With HSE06@PBE, we obtain for a 2D sheet of ordered In0.5Ga0.5S (space group P6_3mc, no. 186) (2 monolayers) (remark: doubtful) an E_vac − E_VBM of 6.83 eV.

Calculations on the ferroelectric LiO3Ta (11-20) surface (thickness t = 7.7 Å) with PBEsol yield an E_vac − E_VBM of 7.03 eV.

With r²SCAN, we obtain for the AsGa3P2 (11-20) surface (space group P3m1, no. 156) (thickness t = 7.8 Å) an E_vac − E_VBM of 5.49 eV.

Calculations on the GeO4Ti (0 0 1) surface (space group I4_1/a, no. 88) (thickness t = 10.2 Å) with LDA yield an E_vac − E_VBM of 7.36 eV.

Calculations on the α-AlHO2 (1 1 0) surface (thickness t = 5.5 Å) with PBE+D4 (remark: doubtful: the cells may differ in a second way, such as a distortion that only some of them made, so their differences needn't come from the stated change) yield an E_vac − E_VBM of 6.91 eV.

With HSE06@PBE, we obtain for the (11-20) surface plane of barium calcium sulfide BaCa2S3 (space group P-3m1, no. 164) (thickness t = 6.2 Å) an E_vac − E_VBM of 4.52 eV.

Calculations on a 2D sheet of SSeSn (space group P3m1, no. 156) (2 monolayers) with PBE+D3(BJ) yield an E_vac − E_VBM of 6.25 eV.

Calculations on the (11-20) surface plane of lead tin telluride PbSnTe2 (space group R-3m, no. 166) (thickness t = 9.2 Å) with PBE yield an E_vac − E_VBM of 4.63 eV.

Calculations on a sheet of rhombohedral GeSe (space group R3m) (1 layer) with rev-vdW-DF2 (remark: doubtful) yield an E_vac − E_VBM of 6.32 eV. In the lab, GeSe (orthorhombic (GeS-type, Pnma)) shows an ionisation energy of 5.47 eV (photoemission).

Calculations on a 2D sheet of PbSb2Te4 (space group R-3m, no. 166) (1-layer slab) with LDA yield an E_vac − E_VBM of 5.33 eV.

With WC, we obtain for the (0 0 1) surface plane of thenardite (Na2O4S) (thickness t = 12.3 Å) an E_vac − E_VBM of 6.85 eV.

With PBE, we obtain for the (11-20) surface of InGa2SbAs2 (space group P3m1) (8.6 Å film) an E_vac − E_VBM of 4.81 eV.

Calculations on a 2D sheet of H4MgO4Zn (space group P2/m, no. 10) (1-layer slab) with PBE+D3(BJ) yield an E_vac − E_VBM of 3.85 eV.

Calculations on a 2D sheet of H2Mg2O3 (space group P-3m1, no. 164) (3 monolayers) with PBEsol+D3 yield an E_vac − E_VBM of 3.81 eV.

With PBEsol, we obtain for the AsIn3Sb2 (1 0 0) surface (space group I-4m2, no. 119) (thickness t = 9.1 Å) an E_vac − E_VBM of 4.61 eV.

Calculations on the baddeleyite-type HfO2 (0 1 0) surface (thickness t = 10.4 Å) with HSE06@PBE yield an E_vac − E_VBM of 4.89 eV.

Calculations on the α-AlLiO2 (11-20) surface (space group R-3m, no. 166) (thickness t = 8.5 Å) with r²SCAN yield an E_vac − E_VBM of 6.17 eV.

Calculations on a 2D sheet of MoS2Te2W (space group Cm, no. 8) (1-layer slab) with rVV10 yield an E_vac − E_VBM of 5.17 eV.

Calculations on the α-quartz GeO2 (0001) surface (space group P3_121, no. 152) (thickness t = 7.5 Å) with PBEsol yield an E_vac − E_VBM of 8.17 eV.

Calculations on the wurtzite AlN (10-10) surface (space group P6_3mc, no. 186) (thickness t = 8.1 Å) with PBE yield an E_vac − E_VBM of 5.61 eV. Experimentally, AlN (P63mc) has an ionisation energy of 9.5 eV (air-exposed epitaxial film, unchanged after sputter and anneal, synchrotron ARUPS).

With HSE06, we obtain for the Sb2SeTe2 (0 1 0) surface (space group Pm, no. 6) (thickness t = 10.5 Å) an E_vac − E_VBM of 5.13 eV.

Calculations on the ordered Hf0.5Zr0.5O2 (1 1 0) surface (space group I4_1/a, no. 88) (thickness t = 5.4 Å) with LDA yield an E_vac − E_VBM of 5.52 eV.

With HSE06+D3(BJ)-ATM, we obtain for a 2D sheet of ClGaTe (space group Pnnm, no. 58) (1-layer slab) an E_vac − E_VBM of 7.14 eV.

Calculations on a 2D sheet of HfS2Se2Zr with PBE yield an E_vac − E_VBM of 5.70 eV.

Calculations on a 2D sheet of GeSb4SnTe8 (space group C2/m, no. 12) (2 monolayers) with HSE06@PBE yield an E_vac − E_VBM of 4.65 eV.

With LDA, we obtain for the (10-10) surface plane of lead sulfide PbS (space group P6_3mc, no. 186) (thickness t = 3.6 Å) an E_vac − E_VBM of 4.64 eV. When PbS (Fm-3m) is measured, the ionisation energy is 5 eV (photoemission threshold).

Calculations on a sheet of Sn5ZnO6 (space group Pm) (1 layer) with r2SCAN+D3(BJ) (remark: doubtful) yield an E_vac − E_VBM of 5.40 eV.

With PBE, we obtain for the CsGaS2-mC16 (1 0 0) surface (space group C2/c, no. 15) (thickness t = 10.7 Å) an E_vac − E_VBM of 4.98 eV.

With PBE, we obtain for the (001) surface of BiS2 (space group C2/m) (22.0 Å film) an E_vac − E_VBM of 5.06 eV.

With r2SCAN+D4, we obtain for a sheet of Bi2Sb4Se3Te6 (space group C2/m) (1 layer) an E_vac − E_VBM of 5.20 eV.

With PBEsol, we obtain for the InSeTeY (11-20) surface (space group R3m, no. 160) (thickness t = 6.3 Å) an E_vac − E_VBM of 4.39 eV.

With r2SCAN+rVV10, we obtain for a 2D sheet of tin platinum selenide SnPt2Se6 (space group C2/m, no. 12) (2 monolayers) an E_vac − E_VBM of 5.41 eV.